DFT results

Compound, Space group, Theory, Result, expt.
FrSiS3, Cc, r²SCAN+rVV10, computed min. direct gap 2.97 eV; computed E_g^SOC 2.95 eV; computed minimum direct band gap with spin-orbit coupling 2.95 eV, -
KCdMnCl6, C2/c, HSE06, computed min. direct gap 1.95 eV, -
CmTiO3Cl, C2/m, HSE06, computed min. direct gap 4.53 eV; computed E_g^SOC 3.97 eV, -
rutile VO2, P42/mnm, HSE06, computed min. direct gap 2.10 eV, -
sulvanite-type Cu3TaS4, -, HSE06, computed min. direct gap 3.44 eV; computed E_g^SOC 2.89 eV; computed minimum direct band gap with spin-orbit coupling 3.42 eV, "band gap = 2.75 eV (powder, optical measurement)"
CsGd(CO3)2, P-1, HSE06, computed min. direct gap 6.74 eV, -
C9H7FO, P-1, HSE06, computed min. direct gap 4.29 eV; computed E_g^SOC 4.28 eV, -
Ba3SrSb2O9, P-1, HSE06, computed min. direct gap 5.24 eV; computed E_g^SOC 5.13 eV; computed minimum direct band gap with spin-orbit coupling 5.24 eV, -
HgIn2NpBr6, R3, HSE06, computed min. direct gap 1.54 eV, -
RbTlMgCl6, P312, r²SCAN+rVV10, computed min. direct gap 2.92 eV; computed E_g^SOC 2.91 eV, -
Rb3PuO4, P2/c, HSE06, computed min. direct gap 2.79 eV, -
Zn2(TeO3)Br2, Pccn, HSE06, computed min. direct gap 4.58 eV; computed E_g^SOC 4.43 eV; computed minimum direct band gap with spin-orbit coupling 4.46 eV, -
Ba3Sc(CO3)F7, Cmcm, HSE06, computed min. direct gap 7.19 eV; computed E_g^SOC 7.14 eV, -
LaU2O7, P21/m, HSE06, computed min. direct gap 2.20 eV, -
Rb2CaCdP2, Ibam, HSE06, computed min. direct gap 2.04 eV; computed E_g^SOC 1.76 eV, -
C10H4ClMnO4S, P-1, r²SCAN+rVV10, computed min. direct gap 2.30 eV, -
Na5TlF6, C2/m, r2SCAN, computed min. direct gap 4.82 eV; computed E_g^SOC 4.47 eV, -
In2BrCl, Amm2, HSE06, computed min. direct gap 1.69 eV; computed E_g^SOC 1.23 eV, -
hexagonal BaTiO3, P63/mmc, HSE06, computed min. direct gap 3.32 eV; computed E_g^SOC 3.32 eV, "BaTiO3 (P4mm): band gap = 3.4 eV; BaTiO3 (tetragonal, P4mm): smallest direct gap = 3.13 eV (single crystal, 298 K, from k^2 extrapolation, optical absorption edge)"
CsGaPu2Cl8, P2/m, HSE06, computed min. direct gap 3.17 eV, -
BaGeRuO6, P312, HSE06, computed min. direct gap 1.72 eV, -
K3FeAs2, Ibam, HSE06, computed min. direct gap 1.48 eV, -
CdGaSbS, R3m, GW (G0W0 from r²SCAN), computed min. direct gap 1.03 eV; Z(VBM) 0.77; QP weight at the CBM 0.79; computed E_g^SOC 0.82 eV; computed minimum direct band gap with spin-orbit coupling 0.82 eV, -
ZrSnS4, Pmn21, HSE06, computed min. direct gap 1.40 eV; computed E_g^SOC 0.91 eV; computed minimum direct band gap with spin-orbit coupling 1.39 eV, -